formula & symmetry & system & theory & remark & cell volume per atom [A^3/atom] & lab value \\
\hline
Lu2 O4 Pb1 & Cmcm, #63 & - & r2SCAN+rVV10 & - & 14 & - \\
scandium polonide & P6$_3$/mmc, #194 & - & MS-B86bl & doubtful: it relaxed to a cell whose proportions differ from the given one's by over 8% & 28 & volume 26.50 Å³/atom (diffraction) \\
Sc2Ti4O11 & C2/m & - & PBEsol & - & 12 & - \\
Pt1 Sr2 Zn1 & R3m, #160 & - & LDA & - & 30 & - \\
rocksalt aluminum nitride & - & - & AFQMC & - & 8 & AlN (P63mc): volume 10.43 Å³/atom (diffraction) \\
F2 Fe2 O1 Pb2 S2 & I4/mmm, #139 & -3% isotropic strain within the (001) plane & HISS & - & 16 & - \\
Si3 Ti2 & P6$_3$/mmc, #194 & - & r2SCAN & - & 17 & - \\
RbSc2Cl7 & Cmmm & -1.5% biaxial strain in the (001) plane & r2SCAN & - & 26 & - \\
Br1 Cs2 F5 K1 Mo1 & I4mm, #107 & -3% isotropic strain within the (001) plane & r2SCAN+D3(BJ)-ATM & - & 23 & - \\
AgBiOTe & P4/nmm & - & AM05 & - & 21 & - \\
LaGe2TaO8 & I-4 & - & PBEsol & - & 11 & - \\
Tl3AsSe3 & R3m & at 1 GPa & PBEsol & - & 27 & Tl3AsSe3 (R3m) at ambient pressure: volume 28.50 Å³/atom (diffraction) \\
Al1 Na1 Se2 & R$\bar{3}$m, #166 & - & MACE-MPA-0 (machine-learned potential) & - & 21 & Al1 Na1 Se2 (C2/c): volume 24.88 Å³/atom (diffraction) \\
Rb2NaGaI4 & P2/m & at 2 GPa & mBEEF & - & 39 & - \\
Ru3 Ta1 Ti1 W1 & P3m1, #156 & - & SOGGA & - & 15 & - \\
CaLaRhPt & Amm2 & - & BEEF-vdW & - & 24 & - \\
Ag2 In1 Ta1 & F$\bar{4}$3m, #216 & - & rMS-RPBEl & - & 18 & - \\
Ag1 Au1 Ca1 Mg1 & F$\bar{4}$3m, #216 & - & LDA & - & 20 & - \\
B2 CoGa & Pm-3m & - & optPBE-vdW & - & 12 & volume 11.98 Å³/atom (diffraction) \\
Au1 Cs3 I2 & I4/mmm, #139 & - & N12 & - & 57 & - \\
Au1 Ca2 & Cmce, #64 & +1% uniaxial strain parallel to [100] & PET-OMat-S (machine-learned potential) & - & 34 & - \\
dinickel germanide & P6$_3$/mmc, #194 & +1% isotropic strain within the (11$\bar{2}$0) plane & HSE06 & - & 12 & - \\
Hf1 Pb1 Se3 Te1 & P3m1, #156 & - & r2SCAN+D3(BJ) & - & 28 & - \\
Se1 Sn1 Te1 & P$\bar{3}$m1, #164 & +1.5% isotropic strain within the (0001) plane & rVV10 & - & 30 & - \\